PaSb₂, (100) surface slab, approximately 9 Å thick, with As on the outermost Sb sites
functional: PBEsol
E_vac − E_CBM: 4.18 eV

tungstenite (WS₂) (P6₃/mmc), isolated sheet, 4 monolayers
functional: HSE06@PBE
E_vac − E_CBM: 3.73 eV
expt.: WS2 (R3m): electron affinity 3.62 eV (film, 1 layer, inverse photoemission with UPS)

In5GaSe6 (Cm), sheet, 1 layer
functional: HSE06@PBE
remark: doubtful
E_vac − E_CBM: 4.02 eV

monoclinic AlNbO4 (C2/m), (100) surface, 11.7 Å film
functional: PBE
E_vac − E_CBM: 4.32 eV

C, substitutional P atom in a sheet, 1 out of 32
functional: HSE06
E_vac − E_CBM: 3.99 eV

SnSi₃C₄ (R3m), (112̄0) surface, 6.4 Å thick
functional: PBE
E_vac − E_CBM: 4.69 eV

rh-In₂O₃, (0001) surface, 4.9 Å thick
functional: PBEsol+D3(BJ)
E_vac − E_CBM: 4.64 eV
expt.: In2O3 (Ia-3): electron affinity 4.3 eV

Li₂ClBr (P4/mmm), (110) surface, 10.7 Å thick
functional: TPSS
E_vac − E_CBM: 1.37 eV

NiO₂, neutral O vacancy in a sheet, 36-atom simulation cell, biaxially strained in-plane by -1.5%
functional: PBEsol+U
remark: doubtful
E_vac − E_CBM: 7.20 eV

Ga2AlAs3 (Imm2), (010) surface, 18.1 Å film
functional: HSE06@PBE
E_vac − E_CBM: 3.94 eV

rock-salt MgSe, (001) surface, 8.2 Å thick
functional: rSCAN
E_vac − E_CBM: 3.23 eV

anhydrite (CaSO4) (Cmcm), (100) surface, 10.5 Å film
functional: PBEsol
E_vac − E_CBM: 1.77 eV

PbF₄ (I4/mmm), isolated sheet, 3 monolayers
functional: PBE+D3(BJ)
E_vac − E_CBM: 8.41 eV

AgGaO₂ (P3m1), (112̄0) surface, 7.7 Å thick
functional: PBE
E_vac − E_CBM: 4.98 eV

In₂Te₅ (Cmc2₁), isolated sheet, 2 monolayers
functional: r2SCAN
E_vac − E_CBM: 4.05 eV

BiSbTe₃ (R3m), isolated sheet, 3 monolayers
functional: optB86b-vdW
remark: doubtful
E_vac − E_CBM: 4.51 eV

In₄AlSb₅ (R3m), (112̄0) surface, 9.1 Å thick
functional: PBEsol
E_vac − E_CBM: 3.93 eV

In₂Ga₃P₅ (Cm), (010) surface, 4.0 Å thick
functional: HSE06@PBE
E_vac − E_CBM: 3.38 eV

Hg₂ZnS₂Se (P3m1), (112̄0) surface, 10.4 Å thick
functional: HSE06+D4
E_vac − E_CBM: 4.55 eV

Mo2Se3Te (Pmc21), sheet, 1 layer
functional: PBE
remark: doubtful
E_vac − E_CBM: 3.55 eV

MgCd₂C₃N₆ (C2/m), (010) surface, 5.2 Å thick
functional: LDA
E_vac − E_CBM: 3.24 eV

Al2O3, (0001) film, about 9 Å thick, with Ga for the outermost Al
functional: optB88-vdW
E_vac − E_CBM: 2.64 eV

Zn₂Ti₃O₈ (R3̄m), (0001) surface, 14.1 Å thick
functional: RPBE
E_vac − E_CBM: 4.03 eV

α-GeSe, isolated sheet, 2 monolayers
functional: LDA
E_vac − E_CBM: 3.71 eV
expt.: GeSe (Pnma): electron affinity 4.27 eV (ionisation energy less the band gap)